Simulation summary

Within optB88-vdW, Sr3BrCl5 (Amm2) (on the lattice of Ba3BrCl5) is found to have a computed minimum direct band gap of 4.468 eV. Within WC, In2Te (No. 164) is found to have a N(E) within ~0.2 eV of EF of 0.319 states/eV per atom and a Fermi-surface average of vF of 7.965 10⁵ m/s. Within DFT (PBEsol), Ga2MnCr3 (No. 99) is found to have a bulk modulus B0 of 216 GPa. Within DFT (PBEsol), calcium wolframate (No. 88) (+1% axial strain in the [001] direction) is found to have a V/N of 12.9 Å³ per atom. When unstrained CaWO4 (I41/a) is measured, the volume is 13.04 Å³/atom (298 K, diffraction). Within OFR2, MoPAs (No. 12) is found to have a V/N of 15.6 Å³ per atom. Within DFT (PBEsol), V2TaCN2 (No. 8) is found to have an intrinsic resistivity at 300 K of 34.7 micro-ohm cm. HfZrTa2Si2 (Cm) was studied in DFT (PBEsol) (remark: without LO-TO splitting), where its highest Γ-point phonon frequency equals 400 cm^-1. GeSnSSe (No. 8) was studied in DFT (PBEsol) (remark: doubtful), where its average ε∞ equals 20.96 and its mean long-wavelength refractive index equals 4.579. Within DFT (PBEsol), Pd5MnP (No. 123) is found to have an E_f of -0.43 eV/atom. β-Sn (I41/amd) (+1% uniaxial strain along [100]) was studied in DFT (PBEsol), where its lowest Γ-point phonon frequency excluding acoustic modes (imaginary reported as negative) equals 43.10 cm^-1. Al2Ga2Te3S3 (No. 8) was studied in r2SCAN+D3(BJ) (remark: doubtful), where its conduction-band effective mass equals 0.40 m0. Ni2Sr2Si5Ge (No. 38) (6 GPa) was studied in MACE-MPA-0 (machine-learned potential), where its lowest Γ-point phonon frequency excluding acoustic modes (imaginary reported as negative) equals 106.7 cm^-1. Within HSE06 hybrid DFT, silver orthothiophosphate (No. 31) (biaxially strained by +1% in the (001) plane) is found to have a distance from phosphorus to the furthest atom in its first coordination sphere of 2.066 Å and a perpendicular strain ε⊥ along the (001) normal of -0.872 %. Within MS-PBEl, AgBSe2 (No. 122) is found to have a computed bandgap energy of 1.95 eV. cobalt monoboride (No. 62) (biaxially strained by +1.5% in the (010) plane) was studied in HSE06 hybrid DFT (remark: without LO-TO splitting), where its highest Γ-point phonon frequency equals 751 cm^-1. SrMgO2 (P3121) was studied in DFT-LDA (remark: doubtful), where its direction-averaged hole mass mh (harmonic mean) equals 3.221 m0. Within DFT (PBEsol), Zn3Hg2S3Te2 (No. 160) (cell parameters taken from Cd2Zn3S3Te2) (remark: without LO-TO splitting) is found to have a highest Γ-point phonon frequency of 320 cm^-1. Within r2SCAN meta-GGA, Si4C3Ge (No. 121) (+1% axial strain in the [110] direction) is found to have a computed minimum direct band gap of 0.342 eV. Within MACE-MPA-0 (machine-learned potential), W2IrCu (I4/mmm) is found to have an elastic modulus C44 of 150.5 GPa and a VRH Poisson's ratio of 0.353. Within HSE06 hybrid DFT, InNaMg2Se4 (No. 8) is found to have an E_f of -1.14 eV/atom. LiAu3Lu4 (No. 123) was studied in r2SCAN meta-GGA (remark: without LO-TO splitting), where its highest Γ-point phonon frequency equals 342 cm^-1. ZrHf2TaN4 (P2/m) was studied in DFT (PBEsol), where its θD from elastic constants equals 542.5 K. ZnSrOTe (No. 186) (biaxially strained by +1.5% in the (10-10) plane) was studied in DFT (PBEsol) (remark: without LO-TO splitting), where its highest Γ-point phonon frequency equals 562 cm^-1. Zn2Li2Ca3P4 (No. 164) was studied in HISS (remark: doubtful), where its conduction-band effective mass equals 0.22 m0. Within DD-PBE0, InMgRbCl6 (No. 149) is found to have a computed minimum direct band gap of 7.316 eV. Bi3ScSe6 (No. 160) was studied in rVV10, where its direction-averaged hole mass mh (harmonic mean) equals 0.316 m0. Y4AsBi2Sb (No. 65) was studied in HSE06 hybrid DFT, where its computed bandgap energy equals 0.00 eV. Within PET-OMat-S (machine-learned potential), D019 GaFe3 (-0.8% axial strain in the [0001] direction) is found to have a V/N of 12.1 Å³ per atom. When unstrained GaFe3 (Pm-3m) is measured, the volume is 12.45 Å³/atom (diffraction). TlTeS (No. 63) (4.5 GPa) was studied in MACE-MPA-0 (machine-learned potential), where its lowest Γ-point phonon frequency excluding acoustic modes (imaginary reported as negative) equals 31.55 cm^-1. Within r2SCAN meta-GGA, Al3CuP2Se2 (No. 115) ((001)-plane biaxial strain: +2%, cell clamped out of plane) is found to have a lowest Γ-point phonon frequency excluding acoustic modes (imaginary reported as negative) of 66.73 cm^-1. Nb2LuLaO8 (No. 8) (biaxially strained by +1% in the (001) plane) was studied in r2SCAN meta-GGA, where its distance from oxygen to the furthest atom in its first coordination sphere equals 2.395 Å and its perpendicular strain ε⊥ along the (001) normal equals -0.756 %. RuGe2 (No. 58) (cell parameters taken from PtGe2) was studied in HSE06 hybrid DFT, where its lowest Γ-point phonon frequency excluding acoustic modes (imaginary reported as negative) equals 57.98 cm^-1.